Calculated properties

| Crystal | Space group | Case | experiment | Method | Remark | Result |
|---|---|---|---|---|---|---|
| monoclinic CoPd₂Ni₃ | C2 | - | - | EAM (force field) | without LO-TO splitting | highest Γ-point phonon frequency 267 cm^-1 |
| trigonal SnMoSe₄ | P3m1 | at the lattice parameters of SnMoS₄ | - | r2SCAN meta-GGA | doubtful | electronic DOS in a window of about ±0.2 eV centered on the Fermi energy 0.170 states/eV per atom |
| cubic Fe₇Co | Im3̄m | - | - | DFT-LDA | - | magnetic moment 2.03 μB/atom |
| L12 NbZn₃ | - | - | - | PET-OMAD-S (machine-learned potential) | - | enthalpy of formation -0.18 eV per atom |
| CdZn3O4 | Cm | - | - | SevenNet-0 (machine-learned potential) | - | V/N 13.5 Å^3/atom |
| Pt3PdGeSi3 | Pm | +1.6% biaxial strain in the (001) plane | - | DFT (PBE) | - | electronic DOS in a window of about ±0.2 eV centered on the Fermi energy 0.251 states/eV per atom; strain energy Es 5.374 meV/atom; average in-plane stress (tensile positive) 3.442 GPa |
| NiCu3 | C2/m | - | - | EAM (force field) | - | V/N 11.6 Å^3/atom |
| orthorhombic VWO₅ | Pmn2₁ | - | - | DFT (PBE) | - | crystallographic density Dx 5.638 g/cm³; average nearest-neighbor distance ⟨dNN⟩ 1.783 Å; unit-cell parameter a 3.803 Å; b lattice parameter 4.007 Å; lattice constant c 12.17 Å |
| cubic LuIn₃ | Pm3̄m | - | volume = 23.59 Å³/atom (diffraction) | CHGNet 0.3.0 (machine-learned potential) | - | V/N 24.5 Å^3/atom |
| tetragonal strontium bismuth tantalate | I4/mmm | 4 GPa | - | AM05 | - | average electron effective mass 0.40 m0 |
| γ′-trinickel aluminide | - | - | saturation moment per atom = 0.0575 μB (L12) | DFT-LDA | - | magnetic moment 0.13 μB/atom |
| hexagonal Mg₂Ni | - | - | volume = 17.25 Å³/atom (diffraction) | MACE-MPA-0 (machine-learned potential) | - | V/N 17.3 Å^3/atom |